Computed values

## tetragonal Cs₂PdI₂Br₄ in #139
PBEsol results
volume: 34.3 Å³ per atom
measured: volume 36.38 Å³/atom (diffraction)

## willemite-II Si₃N₄, C_N, 1 in 16
PBEsol results
remark: doubtful
net spin moment of the cell: 1 μB

## cubic Ba₂TiSnO₆ in #225
PBE results
static dielectric constant: 36.4

## orthorhombic CoNi₃Si₈ in #65, Ge_Si (next to 2 Co, 2 Ni and 6 Si), 1 in 16
PET-OMat-S (machine-learned potential) results
substitution energy: 0.58 eV

## monoclinic HfMn₅As₄ in #8
PBEsol results
volume: 14.5 Å³ per atom

## PdIr in R-3m, (10-11) surface, 4.7 Å film
r2SCAN results
work function: 5.21 eV

## Si₄H, atomically thin sheet, with Br for the outermost H
HSE06 results
calculated band gap: 1.24 eV

## beta-tridymite SiO₂
revPBE+D3(BJ) results
volume: 17.2 Å³ per atom
measured: volume 15.23 Å³/atom (diffraction)